{"compound": "Pb₇S₆Se", "space_group": "R3m, No. 160", "method": "LDA", "remark": "doubtful: it relaxed to a cell whose proportions differ from the given one's by over 8%", "calculated band-gap energy [eV]": 0.49}
{"compound": "1T-titanium(IV) sulfide", "space_group": "P3̄m1, No. 164", "system": "+2% (0001) biaxial strain, out-of-plane dimension fixed", "observed": "unstrained TiS2 (C6, P-3m1): optical gap 0.7 eV (298 K, Ti1+xS2, x near 0)", "method": "GFN1-xTB (tight binding)", "remark": "doubtful: it relaxed to a cell whose proportions differ from the given one's by over 8%", "calculated band-gap energy [eV]": 0.00}
{"compound": "NbZr₂Hf₂N₅", "space_group": "Cm, No. 8", "method": "PBE", "calculated band-gap energy [eV]": 0.00}
{"compound": "cadmium(II) oxide (CdO)", "system": "nanosheet, ε_biax = +1.2% in plane", "method": "PBE", "calculated band-gap energy [eV]": 0.00}
{"compound": "NiK₂O₂", "space_group": "I4/mmm, No. 139", "method": "PBE+U", "calculated band-gap energy [eV]": 3.15}
{"compound": "AlIn₄As₅", "space_group": "R3m, No. 160", "method": "LAK", "calculated band-gap energy [eV]": 0.57}
{"compound": "2H-MoTe2", "space_group": "P63/mmc", "system": "-1% biaxial strain in the (0001) plane", "observed": "unstrained MoTe2 (2H, P63/mmc): band gap 0.88 eV (300 K, infrared measurement at ambient conditions)", "method": "GW (G0W0@PBE)", "calculated band-gap energy [eV]": 0.99}
{"compound": "Ti2N2S", "space_group": "Cmc21", "system": "at 2 GPa", "method": "HSE06", "calculated band-gap energy [eV]": 2.31}
{"compound": "PbGeSiN₄", "space_group": "I2₁2₁2₁, No. 24", "method": "HSE06@PBE", "calculated band-gap energy [eV]": 1.72}
{"compound": "lead(II) fluoride (PbF₂)", "space_group": "Fm3̄m, No. 225", "observed": "band gap 5.84 eV (298 K, reflectance)", "method": "GW (G0W0@PBEsol)", "calculated band-gap energy [eV]": 6.28}
{"compound": "InPS₄", "space_group": "I4̄, No. 82", "observed": "band gap 3.44 eV", "method": "GW (G0W0@PBE)", "calculated band-gap energy [eV]": 3.58}
{"compound": "ZrO2", "space_group": "P42/nmc", "observed": "band gap 5.8 eV (tetragonal)", "method": "HSE06@PBE", "calculated band-gap energy [eV]": 6.12}
{"compound": "TlCsP₂S₆", "space_group": "Imm2, No. 44", "method": "HSE06", "calculated band-gap energy [eV]": 2.71}
{"compound": "AlScN₂", "space_group": "P4/mmm, No. 123", "method": "LDA", "calculated band-gap energy [eV]": 0.48}
{"compound": "InKSe₂", "space_group": "I4̄2d, No. 122", "observed": "InKSe2 (C2/c): band gap 2.71 eV (film, UV/visible spectroscopy)", "method": "r2SCAN+rVV10", "calculated band-gap energy [eV]": 1.85}
{"compound": "TaNbNi6", "space_group": "Pmm2", "system": "+1.5% biaxial strain in the (100) plane", "method": "WC", "calculated band-gap energy [eV]": 0.00}
{"compound": "SnGeSeTe", "space_group": "Pm, No. 6", "system": "+3.6% [100]/[010] shear strain", "method": "GW (G0W0@PBEsol)", "calculated band-gap energy [eV]": 0.66}
{"compound": "TiMoZr₂Se₈", "system": "nanosheet", "method": "PBEsol", "calculated band-gap energy [eV]": 0.00}
{"compound": "Ga₂In₄P₃As₃", "space_group": "Cm, No. 8", "system": "(001) in-plane biaxial strain of -1.5%", "method": "PBE", "calculated band-gap energy [eV]": 0.45}
{"compound": "Rh2O3", "space_group": "R-3c", "system": "+1.6% biaxial strain in the (0001) plane, other dimensions held", "observed": "unstrained Rh2O3 (corundum, R-3c): optical gap 1.22 eV (298 K, indirect, reflectance)", "method": "HSE06@PBE", "calculated band-gap energy [eV]": 1.82}
{"compound": "W3Ta5", "space_group": "P2/m", "system": "+1.5% shear strain between [001] and [010]", "method": "r²SCAN", "calculated band-gap energy [eV]": 0.00}
{"compound": "TaAlK₄Cl₁₂", "space_group": "R3̄m, No. 166", "method": "HSE06@PBE", "calculated band-gap energy [eV]": 2.85}
{"compound": "CsLiH4SO5", "space_group": "Cm", "system": "-1.5% biaxial strain in the (001) plane", "method": "HSE06@PBE", "calculated band-gap energy [eV]": 5.88}
{"compound": "AlGaInP₃", "space_group": "Cm, No. 8", "system": "+1.5% (100) biaxial strain, out-of-plane dimension fixed", "method": "HSE06@PBE", "calculated band-gap energy [eV]": 2.04}